compound & symmetry & system & observed & method & remark & result \\
\hline
CrMoCN & P-6m2 & (11-20) surface, 4.2 Å film & - & PBEsol & doubtful & average nearest-neighbor distance ⟨d_NN⟩ 1.944 angstrom; slab thickness d between the centres of the outermost atoms 2.653 angstrom; shortest nearest-neighbor distance 1.853 angstrom \\
GaSe & - & nanosheet, at an in-plane biaxial strain of -0.8% & - & revPBE+D3(BJ) & - & conduction band minimum below the vacuum level 3.4 eV \\
Fe₂MoB₄ & Immm & (001) slab, 6.3 Å thick layer & - & PBEsol & - & surface energy γ 2.8 J/m2 \\
CsRbSnBr2I4 & Cm & - & - & SevenNet-0+D3(BJ) (machine-learned potential) & - & atomic volume 40 Å³ per atom \\
ThGe₂ & Cmmm & (100) slab, 4.0 Å thick layer & - & r2SCAN+D3(BJ)-ATM & doubtful: it includes the strain energy of another functional's geometry & surface energy γ 1.2 J/m2 \\
Mg3ZnSn2O8 & Pm & - & - & rigid-ion Morse (force field) & - & bulk modulus K 140 GPa \\
GaIn₃As₂Sb₂ & Cm & - & - & PET-OMAD-S (machine-learned potential) & - & atomic volume 30 Å³ per atom \\
CoFe₂Mn & P4mm & (110) slab, 6.0 Å thick layer & - & PBE & - & WF 4.7 eV \\
antifluorite K₂Se & - & - & - & PBE & - & bulk modulus K 16 GPa \\
TiHfO₄ & - & film, in (100) orientation,, roughly 12 angstroms thick, using the ordered phase's crystallographic axes, outermost oxygen atoms replaced by tellurium & - & PBEsol & - & conduction band minimum below the vacuum level 4.6 eV \\
Al₉Mo₂TaTi₄ & Pmmm & - & - & LDA & - & atomic volume 15 Å³ per atom \\
PdNa₂C₂ & P-3m1 & (11-20) slab, 8.9 Å thick layer & - & HSE06@PBE & - & E_vac − E_VBM 4.6 eV \\
InGaN₂ & R-3m & (10-10) slab, 3.6 Å thick layer & - & PET-MAD-S 1.6+D3(BJ) (machine-learned potential) & - & surface energy γ 2.1 J/m2 \\
SnIn₃ & Fm-3m & - & - & PET-MAD-S 1.6 (machine-learned potential) & doubtful: the cell and its end members may not have kept one structure & mixing energy relative to In and Sn in the Im-3m structure -9.170 meV atom⁻¹ \\
MoSeTe & P-6m2 & +1% biaxial strain in the (0001) plane & - & rev-vdW-DF2 & - & cell parameter a 3.449 angstrom; c-axis lattice parameter 13.47 angstrom \\
Ti₃ZrS₄O₄ & Cm & - & - & revPBE & doubtful: it includes the strain energy of another functional's geometry & enthalpy of mixing ΔH_mix from the Cm end members ZrTi₃O₈ and ZrTi₃S₈ 19.41 meV atom⁻¹ \\
AlTaO4 & C2/m & (100) surface, 11.6 Å film & - & LDA & - & conduction band minimum below the vacuum level 4.1 eV \\
epsilon-GaTe & P-6m2 & nanosheet, thickness 1 layer & - & HSE06 & - & conduction band minimum below the vacuum level 3.5 eV \\
YTaO4 & P21 & - & YTaO4 (P2/c): optical gap = 5.1 eV (at an unstated temperature, from absorption and luminescence, on a powder) & HSE06 & - & calculated widest band gap in the vicinity of the Fermi level 4.645 eV; calculated HOMO-LUMO gap 4.645 eV \\
MoWSe₂S₂ & P3m1 & neutral V_W (next to 6 S), 36 atoms/cell & - & LDA & - & calculated HOMO-LUMO gap 0.132 eV \\
Al₂AsSb & R3m & (11-20) slab, 14.6 Å thick layer & - & revTPSS & doubtful: it includes the strain energy of another functional's geometry & surface energy γ 0.6 J/m2 \\
Ta₃BrCl₇ & - & nanosheet & - & PET-OMAD-S (machine-learned potential) & - & ΔH_f -1.3 eV atom⁻¹ \\
TaWS4 & P-6m2 & La substituting for Ta, 1 in 4 & - & PBE+D3(BJ) & - & substitution energy E_sub 2.3 eV \\
Al₅GaN₃As₃ & P3m1 & neutral Nᵢ, vs. pure elements, 48 atoms/cell & - & r2SCAN+rVV10 & doubtful: it includes the strain energy of another functional's geometry & defect formation enthalpy ΔH_f 2.4 eV \\